First-principles data

- ZrMoN2 (Pnma, orthorhombic), (103) slab: r2SCAN meta-GGA WF 3.80 eV
- Ca2MgO3 (P-3m1, trigonal): HSE06 hybrid DFT calculated smallest valence-to-conduction band separation at the same k-point 6.01 eV
- Th3Si4 (Immm, orthorhombic): r2SCAN meta-GGA shear modulus 52 GPa, modulus of elasticity 135 GPa
- Cs2MnS2 (Ibam, orthorhombic): r2SCAN meta-GGA V/N 32.9 A^3/atom [observed: volume = 33.54 Å³/atom (diffraction)]
- Ti3N2 (R-3c, rhombohedral): PBEsol+DMFT at 600 K, paramagnetic DMFT mass enhancement 1.17, DMFT-calculated electronic heat capacity coefficient per f.u. 5.6 mJ/(mol K²), DMFT instantaneous local magnetic moment 1.52 Bohr magnetons, long-time μ_loc (DMFT) 0.09 Bohr magnetons, calculated paramagnetic-phase band gap from dynamical mean-field theory 0.0 eV
- Zr5Rh (Cmcm, orthorhombic), (130) slab: r2SCAN meta-GGA E_surf 1.78 J/m²
- BaAg2GeS4 (I-42m, tetragonal): HSE06+D3 net spin moment 0.00 Bohr magnetons per atom
- NiRhGe2 (Pmc21): r2SCAN meta-GGA net spin moment 0.00 Bohr magnetons per atom
- Co9Si4B2 (I-42m): r2SCAN meta-GGA bulk modulus K 238 GPa
- ordered AgI1.5Br0.5 (P2_1/m, monoclinic), (010) slab: r²SCAN+rVV10 E_surf 0.23 J/m²
- Cu3Nb2O8 (P-1): r2SCAN meta-GGA maximum magnetic moment on an individual atom 0.66 Bohr magnetons, μ_0M_s 0.00 T, E(lowest non-FM order) − E(FM) -11 meV per magnetic atom [observed: ordered moment = 0.89 μB (for Cu, the larger of two copper sites' moments, at 1.6 K, by neutron diffraction, on a powder)]
- orthorhombic CaVO3: r2SCAN meta-GGA maximum magnetic moment on an individual atom 0.81 Bohr magnetons, μ_0M_s 0.22 T
- orthorhombic yttrium manganite (Pnma, orthorhombic): r2SCAN meta-GGA ΔH_f -3.03 eV/atom
- AlSbO4 (Cmmm): r2SCAN meta-GGA ΔH_f -2.31 eV/atom
- HfPS (C2/m, monoclinic): HSE06 hybrid DFT D_calc 7.72 g/cm^3, energy above the lowest-energy combination of other phases 118 meV per atom
- InAlN2 (Pna21), (210) surface: r2SCAN meta-GGA E_surf 1.90 J/m²